scandium tantalate (space group I-4m2) by HSE06 hybrid DFT → theoretical band gap 4.31 eV
AgRhCo4Al6 (space group I4/mmm) by PBEsol+SOC → theoretical band gap 0.00 eV
ordered Ge0.5Si0.5C (space group P-4m2), P = 5 GPa by r2SCAN0 → theoretical band gap 3.24 eV
Cu2HgGeS2Te2 (space group C2), +2% biaxial strain in the (010) plane by HISS → theoretical band gap 1.17 eV
TaSnSe2 (space group P-6m2), -2.25% [1-100] uniaxial strain by DFT (PBEsol) → theoretical band gap 0.00 eV
MoCuAl (space group Imma) by HISS → theoretical band gap 0.00 eV
SrPtAgGe2 (space group F222) by HSE06 hybrid DFT → theoretical band gap 0.00 eV
ZrTiAgIn (space group P4mm), same cell size and shape as ZrTiCuIn by HSE06 hybrid DFT → theoretical band gap 0.00 eV
Ag6InSn (space group P-6m2) by HSE06 hybrid DFT → theoretical band gap 0.00 eV
Cs2Ca2AsBi (space group P4mm) by WC → theoretical band gap 1.11 eV
ordered Cd0.5Mg0.5S0.5Se0.5 (space group R3m), (0001) biaxial strain, ε = +0.75% by DFT (PBEsol) → theoretical band gap 1.16 eV
Cs2YbCl4 (space group I4/mmm), +0.75% biaxial strain in the (001) plane by HSE06 hybrid DFT → theoretical band gap 2.78 eV
ordered Mg0.4Zn0.6S0.2Te0.8 (space group R3m), (11-20) in-plane biaxial strain of +1.5%, no out-of-plane cell relaxation by DFT (PBEsol) → theoretical band gap 1.02 eV
NaInSe2 (space group C2), same cell size and shape as NaInS2 by DFT-LDA → theoretical band gap 1.05 eV
scheelite-type CaMoO4 (space group I41/a) by evGW0@r2SCAN → theoretical band gap 5.88 eV; vs observed: band gap 4.76 eV (single crystal, optical absorption edge)
HgSc2Se2Te2 (space group C2) by evGW0@r2SCAN → theoretical band gap 2.32 eV